Calculated properties

## zircon-type lutetium phosphate, at 15 GPa
PBE+D3 results
volume: 10.8 Å³/atom
measured: LuPO4 (I41/amd) at ambient pressure: volume 11.44 Å³/atom (298 K, diffraction)

## hexagonal lithium phosphide
revPBE+D3(BJ) results
volume: 13.0 Å³/atom
measured: volume 14.63 Å³/atom (167 K, diffraction)

## ordered Hg<sub>0.5</sub>Zn<sub>0.5</sub>Cl<sub>2</sub>, 2D slab
PBE+D3(BJ) results
computed band gap: 2.52 eV

## cubic sodium hexafluoroantimonate (NaSbF<sub>6</sub>) [No. 225]
DFT-r2SCAN results
remark: doubtful
hole mass (harmonic mean over directions): 5.405 m_e

## hexagonal tungsten mononitride [No. 187], ε<sub>biax</sub> = +2% in the (0001) plane, all other strains zero
DFT (LDA) results
computed band gap: 0.00 eV

## cubic AuLuSn [No. 216]
SCAN results
formation energy: -1.06 eV/atom

## tetragonal ordered In<sub>0.5</sub>Al<sub>0.5</sub>Sb [No. 115]
SCAN results
computed band gap: 0.68 eV

## hexagonal FeGeMo [No. 189]
DFT-r2SCAN results
remark: not the ground state
density of states within about 0.2 eV of the Fermi level: 0.652 states/eV per atom
spin polarisation near the Fermi level: -25.52 %
largest spin moment on one atom: 2.353 μB

## orthorhombic O<sub>8</sub>V<sub>3</sub>W [No. 47]
DFT-PBE results
density of states within about 0.4 eV of the Fermi level: 0.511 states/eV per atom
spin polarisation near the Fermi level: 72.10 %

## tetragonal ordered Sn<sub>0.5</sub>Ge<sub>0.5</sub>S [No. 129]
DFT-r2SCAN results
hole mass (harmonic mean over directions): 0.419 m_e

## trigonal ordered Ga<sub>0.5</sub>Al<sub>0.5</sub>P [No. 156], ordered P3m1 structure with 38% unlike-atom pairs
RPBE results
formation energy: -0.52 eV/atom

## monoclinic CrNbS<sub>2</sub>Se<sub>2</sub> [No. 10], uniaxial strain ε = +2.4% along [010]
rev-vdW-DF2 results
lattice constant a: 5.784 Å
lattice constant b: 3.480 Å
lattice constant c: 5.902 Å
density: 5.131 g/cm³
mean distance to the nearest neighbour: 2.437 Å
shortest distance from Se to its first shell of neighbours: 2.509 Å